Calculated properties

Ti₆RhTe₂ (space group P6̄2m, #189) | r2SCAN | phonon contribution to the basal-plane electrical resistivity at 300 K: 213.6 micro-ohm cm | ρ_c (phonon-limited, 300 K): 36.90 micro-ohm cm | λ: 0.565 | electronic mean free path ℓ at 300 K: 2.505 nm
SrIrPdGa₂ (space group I4̄m2, #119) | r2SCAN | phonon contribution to the basal-plane electrical resistivity at 300 K: 29.21 micro-ohm cm | ρ_c (phonon-limited, 300 K): 15.44 micro-ohm cm | λ: 0.327 | electronic mean free path ℓ at 300 K: 7.568 nm
BaCuZnIn (space group R3m, #160), constrained to the BaPtZnIn lattice | r2SCAN | phonon contribution to the basal-plane electrical resistivity at 300 K: 32.07 micro-ohm cm | ρ_c (phonon-limited, 300 K): 106.3 micro-ohm cm | λ: 0.758 | electronic mean free path ℓ at 300 K: 5.215 nm
bcc sodium, -1.5% (111) biaxial strain | r2SCAN | phonon contribution to the basal-plane electrical resistivity at 300 K: 2.909 micro-ohm cm | ρ_c (phonon-limited, 300 K): 3.074 micro-ohm cm | λ: 0.170 | electronic mean free path ℓ at 300 K: 47.78 nm; vs measured: unstrained Na (Im-3m): electron–phonon coupling constant 0.16 (empirical, from tunnelling, Tc and specific heat); unstrained Na (bcc, Im-3m): resistivity 4.69 μΩ cm (293 K), resistivity 4.2 μΩ cm (273 K)
D019 Ni₃Sn | PBEsol | phonon contribution to the basal-plane electrical resistivity at 300 K: 16.34 micro-ohm cm | ρ_c (phonon-limited, 300 K): 6.478 micro-ohm cm | λ: 0.148 | electronic mean free path ℓ at 300 K: 12.93 nm; vs measured: resistivity 6.5 μΩ cm (single crystal, 300 K, resistivity with current along c)
Sr₂Al₃Sn (space group R3̄m, #166) | r2SCAN | phonon contribution to the basal-plane electrical resistivity at 300 K: 26.15 micro-ohm cm | ρ_c (phonon-limited, 300 K): 25.00 micro-ohm cm | λ: 0.515 | electronic mean free path ℓ at 300 K: 7.366 nm
Pt₂Al₃ (space group P3̄m1, #164) | r2SCAN | phonon contribution to the basal-plane electrical resistivity at 300 K: 5.110 micro-ohm cm | ρ_c (phonon-limited, 300 K): 9.370 micro-ohm cm | λ: 0.173 | electronic mean free path ℓ at 300 K: 30.62 nm
Ta3Mo2Rh (space group P4/mmm) | r2SCAN | phonon contribution to the basal-plane electrical resistivity at 300 K: 23.22 micro-ohm cm | ρ_c (phonon-limited, 300 K): 35.13 micro-ohm cm | λ: 0.513 | electronic mean free path ℓ at 300 K: 7.422 nm
LaCuAuAg (space group R3m, #160) | r2SCAN | phonon contribution to the basal-plane electrical resistivity at 300 K: 25.27 micro-ohm cm | ρ_c (phonon-limited, 300 K): 54.35 micro-ohm cm | λ: 0.453 | electronic mean free path ℓ at 300 K: 5.299 nm
ordered Hf₀.₅Zr₀.₅Ag (space group P4mm, #99) | r2SCAN | phonon contribution to the basal-plane electrical resistivity at 300 K: 15.58 micro-ohm cm | ρ_c (phonon-limited, 300 K): 20.07 micro-ohm cm | λ: 0.272 | electronic mean free path ℓ at 300 K: 8.439 nm
PtRh₃ (space group P4/mmm, #123), constrained to the PtAu₃ lattice | r2SCAN | phonon contribution to the basal-plane electrical resistivity at 300 K: 24.14 micro-ohm cm | ρ_c (phonon-limited, 300 K): 28.66 micro-ohm cm | λ: 0.946 | electronic mean free path ℓ at 300 K: 2.197 nm
Ti5ZnAl4 (space group P4/mmm) | r2SCAN | phonon contribution to the basal-plane electrical resistivity at 300 K: 20.64 micro-ohm cm | ρ_c (phonon-limited, 300 K): 54.32 micro-ohm cm | λ: 0.438 | electronic mean free path ℓ at 300 K: 4.497 nm
BaZnGaSi2 (space group I-4m2) | r2SCAN | phonon contribution to the basal-plane electrical resistivity at 300 K: 12.86 micro-ohm cm | ρ_c (phonon-limited, 300 K): 63.38 micro-ohm cm | λ: 0.293 | electronic mean free path ℓ at 300 K: 13.92 nm
MgLaAu2Zn2 (space group P-3m1) | r2SCAN | phonon contribution to the basal-plane electrical resistivity at 300 K: 28.42 micro-ohm cm | ρ_c (phonon-limited, 300 K): 73.37 micro-ohm cm | λ: 0.820 | electronic mean free path ℓ at 300 K: 4.540 nm
TaAgAl (space group I4mm, #107), constrained to the TaPtAl lattice | r2SCAN | phonon contribution to the basal-plane electrical resistivity at 300 K: 19.52 micro-ohm cm | ρ_c (phonon-limited, 300 K): 70.98 micro-ohm cm | λ: 0.488 | electronic mean free path ℓ at 300 K: 7.354 nm
Hf₃MoRu₂ (space group P4/mmm, #123) | r2SCAN | phonon contribution to the basal-plane electrical resistivity at 300 K: 12.23 micro-ohm cm | ρ_c (phonon-limited, 300 K): 17.76 micro-ohm cm | λ: 0.409 | electronic mean free path ℓ at 300 K: 9.536 nm
HfNbSi₂As₂ (space group P4mm, #99) | r2SCAN | phonon contribution to the basal-plane electrical resistivity at 300 K: 17.77 micro-ohm cm | ρ_c (phonon-limited, 300 K): 77.23 micro-ohm cm | λ: 0.355 | electronic mean free path ℓ at 300 K: 10.20 nm
ordered Ba₀.₅Ca₀.₅ (space group P3̄m1, #164) | PBEsol | phonon contribution to the basal-plane electrical resistivity at 300 K: 49.11 micro-ohm cm | ρ_c (phonon-limited, 300 K): 70.83 micro-ohm cm | λ: 0.352 | electronic mean free path ℓ at 300 K: 4.680 nm
BaPd2Al (space group P63/mmc) | r2SCAN | phonon contribution to the basal-plane electrical resistivity at 300 K: 15.68 micro-ohm cm | ρ_c (phonon-limited, 300 K): 110.8 micro-ohm cm | λ: 0.349 | electronic mean free path ℓ at 300 K: 7.792 nm
MgTi₄SnC₂ (space group P6̄m2, #187) | r2SCAN | phonon contribution to the basal-plane electrical resistivity at 300 K: 12.67 micro-ohm cm | ρ_c (phonon-limited, 300 K): 97.97 micro-ohm cm | λ: 0.171 | electronic mean free path ℓ at 300 K: 11.68 nm
Mg₂CuSn (space group P4/mmm, #123), constrained to the Mg₂AuSn lattice | r2SCAN (remark: doubtful) | phonon contribution to the basal-plane electrical resistivity at 300 K: 10.20 micro-ohm cm | ρ_c (phonon-limited, 300 K): 11.65 micro-ohm cm | λ: 0.612 | electronic mean free path ℓ at 300 K: 9.009 nm
RhNiCu₆ (space group P4/mmm, #123) | r2SCAN | phonon contribution to the basal-plane electrical resistivity at 300 K: 7.730 micro-ohm cm | ρ_c (phonon-limited, 300 K): 7.040 micro-ohm cm | λ: 0.181 | electronic mean free path ℓ at 300 K: 13.73 nm
WN (tungsten mononitride) (space group Pm3̄m, #221), +1% (001) biaxial strain | PBEsol | phonon contribution to the basal-plane electrical resistivity at 300 K: 18.63 micro-ohm cm | ρ_c (phonon-limited, 300 K): 18.07 micro-ohm cm | λ: 0.539 | electronic mean free path ℓ at 300 K: 6.420 nm
SrY₂P (space group R3̄m, #166) | r2SCAN | phonon contribution to the basal-plane electrical resistivity at 300 K: 57.49 micro-ohm cm | ρ_c (phonon-limited, 300 K): 207.2 micro-ohm cm | λ: 0.389 | electronic mean free path ℓ at 300 K: 3.639 nm
ZrTiSi (space group P6̄2m, #189) | r2SCAN | phonon contribution to the basal-plane electrical resistivity at 300 K: 74.05 micro-ohm cm | ρ_c (phonon-limited, 300 K): 17.92 micro-ohm cm | λ: 0.214 | electronic mean free path ℓ at 300 K: 6.905 nm
RuPt₃ (space group I4/mmm, #139) | r2SCAN | phonon contribution to the basal-plane electrical resistivity at 300 K: 8.966 micro-ohm cm | ρ_c (phonon-limited, 300 K): 19.13 micro-ohm cm | λ: 0.362 | electronic mean free path ℓ at 300 K: 6.139 nm
Zr2NbC3 (space group I4/mmm) | r2SCAN | phonon contribution to the basal-plane electrical resistivity at 300 K: 28.12 micro-ohm cm | ρ_c (phonon-limited, 300 K): 19.49 micro-ohm cm | λ: 0.615 | electronic mean free path ℓ at 300 K: 6.165 nm
Hf₂NbSi (space group P4/mmm, #123) | r2SCAN | phonon contribution to the basal-plane electrical resistivity at 300 K: 30.58 micro-ohm cm | ρ_c (phonon-limited, 300 K): 52.84 micro-ohm cm | λ: 0.651 | electronic mean free path ℓ at 300 K: 3.769 nm
Ti3AuN (space group P63/mmc) | r2SCAN | phonon contribution to the basal-plane electrical resistivity at 300 K: 69.15 micro-ohm cm | ρ_c (phonon-limited, 300 K): 57.64 micro-ohm cm | λ: 0.384 | electronic mean free path ℓ at 300 K: 2.959 nm
LaAuGa₆ (space group P4/mmm, #123) | r2SCAN | phonon contribution to the basal-plane electrical resistivity at 300 K: 16.25 micro-ohm cm | ρ_c (phonon-limited, 300 K): 37.08 micro-ohm cm | λ: 0.337 | electronic mean free path ℓ at 300 K: 12.00 nm
LuNiZn₄ (space group P6̄m2, #187) | r2SCAN | phonon contribution to the basal-plane electrical resistivity at 300 K: 29.16 micro-ohm cm | ρ_c (phonon-limited, 300 K): 17.93 micro-ohm cm | λ: 0.538 | electronic mean free path ℓ at 300 K: 6.154 nm
TaV₅ (space group P3̄m1, #164) | PBEsol (remark: doubtful) | phonon contribution to the basal-plane electrical resistivity at 300 K: 40.07 micro-ohm cm | ρ_c (phonon-limited, 300 K): 33.32 micro-ohm cm | λ: 1.325 | electronic mean free path ℓ at 300 K: 1.499 nm